MgAg2SiS4 [P-42m, no. 111] | PBEsol on HSE06 bands+SOC | directionally averaged electron mobility at 300 K: 173.2 cm²/Vs | mobility of electrons within the basal plane at T = 300 K: 162.2 cm²/Vs | 300 K electron mobility along the crystallographic c-axis: 195.0 cm²/Vs | orientation-averaged mobility of holes at 300 K: 30.28 cm²/Vs | hole mobility perpendicular to the c axis at 300 K: 35.73 cm²/Vs | μh (∥ c, 300 K): 19.38 cm²/Vs
Cd2SiSeS3 [P1] | PET-OMAD-S (machine-learned potential) (remark: without LO-TO splitting) | highest Γ-point phonon frequency: 505 cm-1
CaPdTe [F-43m, no. 216] | r²SCAN (remark: without LO-TO splitting) | highest Γ-point phonon frequency: 192 cm-1
MgZn3Se3Te [Pmm2, no. 25] | HISS | calculated VBM–CBM gap: 2.61 eV
Nb3CrC4 [Pm-3m, no. 221], +2% (001) biaxial strain | AM05 | total magnetic moment per atom: 0.26 μ_B/atom
Be3ZnSe4 [P-43m, no. 215], 2.5 GPa | PET-OMat-S (machine-learned potential) (remark: without LO-TO splitting) | highest Γ-point phonon frequency: 563 cm-1
zinc-blende aluminum phosphide | HSE | calculated VBM–CBM gap: 2.29 eV; vs experiment: band gap = 2.45 eV (300 K)
Li4NBr [R-3m, no. 166] | GGA-PBEsol | E_f: -0.85 eV atom⁻¹
KCa2InCl6 [R3, no. 146] | DD-r2SCANH | calculated direct band gap: 6.150 eV
tin dioxide [Pbca, no. 61], +0.5% (001) biaxial strain | optPBE-vdW | volume: 11.6 Å³ per atom; vs experiment: unstrained SnO2 (P42/mnm): volume = 11.92 Å³/atom (diffraction)
K3AuS2 [R-3c, no. 167] | SOGGA11 | electron effective mass: 0.60 m0
NiAuSn2 [P-3m1, no. 164] | rMS-RPBEl | DOS within ~0.2 eV of EF: 0.437 states/eV per atom | mean Fermi velocity ⟨vF⟩: 7.572 10⁵ m/s